- indium(III) phosphide, -0.75% (111) biaxial strain: HSE06@PBE calculated E_g^dir 1.357 eV; vs expt.: unstrained InP (F-43m): band gap = 1.3 eV (300 K)
- HfSiC2 (R3m), +1% biaxial strain in the (0001) plane, other dimensions held: HSE06@PBE calculated E_g^dir 2.148 eV
- Al3P2Sb (Imm2, No. 44), at the lattice parameters of Al3P2As: HSE06@PBE calculated E_g^dir 1.051 eV
- GaBNP (P3m1, No. 156), (0001) plane strained biaxially by +3%, remaining dimensions unchanged: HSE06@PBE calculated E_g^dir 1.111 eV
- InAl2N3 (P-3m1, No. 164): PBE0@PBE calculated E_g^dir 4.909 eV
- wurtzite MgSe (P63mc), at 6 GPa: MS2 calculated E_g^dir 3.837 eV; vs expt.: MgSe (zinc blende, F-43m) at ambient pressure: band gap = 4.05 eV (300 K)
- Al3PAs2 (P3m1): GW (G0W0@LDA) calculated E_g^dir 2.551 eV
- ScYAl2N4 (P4mm, No. 99): GW (G0W0@PBE) calculated E_g^dir 1.194 eV
- SrMg2Sb2 (P-3m1, No. 164), -1% (0001) biaxial strain: HSE06@PBE calculated E_g^dir 2.317 eV
- MgZnTe2 (P63mc, No. 186): PBE calculated E_g^dir 1.300 eV
- lithium fluoride: PBE+D3 calculated E_g^dir 9.020 eV; vs expt.: band gap = 13.6 eV (NaCl structure)
- ScAlN2 (R-3m, No. 166): PBE calculated E_g^dir 2.570 eV
- cuprite copper(I) oxide, at 20 GPa: PBEsol (remark: doubtful) calculated E_g^dir 0.671 eV; vs expt.: Cu2O (cubic, Pn-3m) at ambient pressure: band gap = 2.17 eV (298 K)
- TiCoBi (F-43m): PBEsol calculated E_g^dir 1.626 eV
- NaPF6 (Fm-3m), +4.5% biaxial strain in the (001) plane: HSE06@PBE calculated E_g^dir 9.493 eV
- Ba2InVO6 (Fm-3m), on the lattice of Ba2InTaO6: PBEsol calculated E_g^dir 1.628 eV
- argutite (germania): GW (G0W0@PBEsol) calculated E_g^dir 3.652 eV; vs expt.: band gap = 4.68 eV (rutile, 10 K, optical absorption)
- InGa2P3 (I-4m2): LDA calculated E_g^dir 1.164 eV
- T2-MgAl2C2 (P-3m1, No. 164): r2SCAN calculated E_g^dir 3.413 eV
- BeZnSeTe (R3m, No. 160): HSE06 calculated E_g^dir 2.519 eV
- Li3Sb (Fm-3m), +1.6% uniaxial strain along [110], other dimensions held: PW91 calculated E_g^dir 2.317 eV; vs expt.: Li3Sb (Fm-3m): smallest direct gap = 3.1 eV (film, optical)
- ScGaN2 (P-4m2, No. 115), at the lattice parameters of ScAlN2: HSE06 calculated E_g^dir 4.317 eV
- CdSb2O6 (P-31m, No. 162): HSE06@PBE calculated E_g^dir 3.608 eV
- K4ZnAs2 (R-3m), at 1 GPa: HSE06@PBE calculated E_g^dir 1.541 eV
- hexagonal lanthanum(III) chloride (P63/m, No. 176), -3% (0001) biaxial strain: PBEsol calculated E_g^dir 4.127 eV; vs expt.: unstrained LaCl3 (P63/m): band gap = 7.0 eV
- wurtzite boron phosphide: GW (G0W0@PBE) calculated E_g^dir 3.607 eV; vs expt.: BP (F-43m): smallest direct gap = 4.25 eV (film, photo- and electroreflectance)
- zinc-blende ZnS (F-43m, No. 216), (001) plane strained biaxially by +2.4%, remaining dimensions unchanged: LDA calculated E_g^dir 1.791 eV; vs expt.: unstrained ZnS (zincblende, F-43m): band gap = 3.68 eV (300 K)
- Al2PAs (P-4m2, No. 115), +1% (001) biaxial strain: r2SCAN calculated E_g^dir 1.735 eV
- rubidium azide (P4/mmm, No. 123), at 8 GPa: PBEsol calculated E_g^dir 3.660 eV
- cubic BAs (F-43m), +1.5% biaxial strain in the (001) plane: GW (G0W0@PBE) calculated E_g^dir 3.817 eV; vs expt.: unstrained BAs (zinc blende, F-43m): smallest direct gap = 4.12 eV (300 K, spectroscopic ellipsometry)
- matlockite-type SrFCl (P4/nmm, No. 129): HSE06@PBE calculated E_g^dir 7.338 eV
- calcium chloride (Fm-3m, No. 225): GW (G0W0@PBE) calculated E_g^dir 7.781 eV; vs expt.: CaCl2 (Pnnm): band gap = 10.5 eV (single crystal, XPS and quantum yield)